Simulation summary

| Formula | Space group | Case | Theory | Remark | Result | expt. |
|---|---|---|---|---|---|---|
| ZrTi3N4 | P4/mmm | - | DFT-PBE | - | density of states within about 0.4 eV of the Fermi energy 0.430 states/eV per atom | - |
| Mg2SSe | Cm | - | PET-OMat-S (machine-learned potential) | - | formation energy per atom -1.33 eV per atom | - |
| alpha-Sn | Fd-3m | - | PET-MAD-S 1.6 (machine-learned potential) | - | empirically predicted hardness HV 2.883 GPa; longitudinal wave speed cL in a polycrystal 3.388 km/s; isotropic aggregate VS 1.858 km/s; Debye temperature from elastic constants 187.4 K | Debye temperature = 210 K (gray); Sn (I41/amd): transverse speed of sound = 1.67 km/s (293 K, isotropic solid); Sn (bct, I41/amd): Vickers hardness = 5 kgf/mm², or 0.049 GPa (annealed); Sn (phase not stated): longitudinal speed of sound = 3.32 km/s (bulk (plate) velocity) |
| wurtzite AlN | - | +2% strain applied along the [11-20] axis | revPBE+D3(BJ) | - | orientationally averaged effective hole mass (harmonic average) 0.629 m_e; elastic strain energy 3.840 meV per atom; tension-positive uniaxial stress 5.950 GPa | - |
| D019 Fe3Sn | P6_3/mmc | spin-polarized, FM | AM05 | - | magnetization M 1.74 μB per atom | Fe3Sn (P63/mmc): net moment = 1.7 μB/atom (at 2 K, by SQUID magnetometry, on a single crystal) |
| Sr2ScTaO6 | P4/mmm | - | SevenNet-0 (machine-learned potential) | - | lowest zone-centre optic mode frequency (negative when imaginary) -69.62 cm^-1 | - |
| Eu6Ru12PdZn4 | Im-3m | - | PBE+U | - | lattice constant a 9.530 Å | - |
| Sr2TiSnO6 | P4/mmm | - | PW91 | - | theoretical bandgap energy 1.90 eV | - |
| ZrSnTe4 | P-3m1 | ε_biax = -0.5% in the (0001) plane | r2SCAN+D3(BJ) | - | lattice constant a 4.031 Å; unit cell dimension c 13.51 Å; volumetric mass density 6.290 g/cm^3; average nearest-neighbour interatomic distance 2.919 Å; shortest Sn nearest-neighbour distance 2.926 Å; d_max from Sn to its first coordination shell 2.926 Å | - |
| BiVO4 | Cmmm | - | DFT-PBEsol | - | theoretical bandgap energy 0.00 eV | - |
| CdSn3Cu2O6 | P4mm | -2.25% biaxial strain in the (001) plane, other dimensions held | PBE+D3(BJ) | - | magnetization M 0.02 μB per atom | - |
| CuGeVO4 | Cmcm | - | PBE+U | - | lattice constant a 5.612 Å; lattice parameter b 8.780 Å; unit cell dimension c 6.407 Å | - |
| YGe2TaO6 | Fm-3m | - | DFT-PBEsol | - | theoretical smallest direct gap 1.323 eV | - |
| beta-MoSi2 | P6_222 | ε_biax = +3% in the (0001) plane, all other strains zero | DFT-r2SCAN | - | elastic strain energy 34.43 meV per atom; average in-plane stress (tensile positive) 12.90 GPa | - |
| Ta2Nb2VMoN6 | P-6 | +2% strain applied along the [0001] axis | DFT-PBEsol | - | density of states within about 0.4 eV of the Fermi energy 0.357 states/eV per atom; elastic strain energy 7.003 meV per atom; tension-positive uniaxial stress 10.44 GPa | - |
| Ta3VO10 | Pm | - | PET-OMat-S (machine-learned potential) | without LO-TO splitting | highest phonon wavenumber at q = 0 (without LO–TO splitting) 978 cm^-1 | - |
| Re3Fe3Pd2 | Amm2 | - | DFT-PBEsol | - | magnetization M 0.47 μB per atom | - |
| Pb3HfTi2O9 | Cmmm | - | DFT-PBEsol | - | volume 12.7 Å^3/atom | - |
| BaMn2B2O6 | I4/mcm | - | DFT-r2SCAN | - | maximum site-projected spin moment 4.510 Bohr magnetons | - |
| Nb2GaC MAX phase | P63/mmc | - | AM05 | - | density of states within about 0.2 eV of the Fermi energy 0.420 states/eV per atom | - |
| SnSiGe2 | P-4m2 | - | DFT-PBEsol | - | formation energy per atom 0.06 eV per atom | - |
| CuScO2 | P4/mmm | - | DFT-PBE | - | volume 10.7 Å^3/atom | CuScO2 (P63/mmc): volume = 12.79 Å³/atom (250 K, diffraction) |
| AlWN2 | P-3m1 | - | vdW-DF-C09 | - | theoretical bandgap energy 0.00 eV | - |
| LN-type ZnTiO3 | - | - | DFT-PBEsol | - | relative total energy (C2/m phase taken as zero) -70.60 meV per atom | - |
| FeGe2 | Fmmm | ε_biax = +1% in the (110) plane | DFT-PBEsol | - | d_max from Fe to its first coordination shell 2.537 Å; relative change in the (110) interplanar spacing -0.552 % | - |
| MoSTe | - | sheet, -2% uniaxial strain along a shortest lattice vector | PBEsol+D3(BJ) | doubtful | VBM depth below vacuum 6.04 eV | - |
| Ce3TaO6Cl3 | P6_3/m | ε_biax = +0.8% in the (0001) plane | DFT-PBEsol | - | maximum site-projected spin moment 0.661 Bohr magnetons; elastic strain energy 1.033 meV per atom; average in-plane stress (tensile positive) 1.704 GPa | - |
| InAlP2 | P-4m2 | ε_biax = -1.5% in the (001) plane | DFT-PBEsol | - | lattice constant a 3.950 Å; unit cell dimension c 5.755 Å; volumetric mass density 3.769 g/cm^3; average nearest-neighbour interatomic distance 2.409 Å; shortest Al nearest-neighbour distance 2.373 Å; d_max from Al to its first coordination shell 2.373 Å | - |
| TaWS4 | - | sheet | DFT-PBEsol | - | work function Φ 5.88 eV | - |
| stishovite (SiO2) | P42/mnm | -1.5% uniaxial strain along [100] | DFT-PBE | - | theoretical bandgap energy 5.30 eV | unstrained SiO2 (P42/mnm): optical gap = 8.75 eV (single crystal, 290 K, optical absorption threshold) |
| YInSc8Ga2N12 | C2/m | - | DFT-r2SCAN | - | theoretical smallest direct gap 0.915 eV | - |
| HfZr2TiO8 | I-42m | -1.5% strain applied along the [100] axis | DFT-r2SCAN | - | orientationally averaged effective hole mass (harmonic average) 1.656 m_e; elastic strain energy 2.860 meV per atom; tension-positive uniaxial stress -5.302 GPa | - |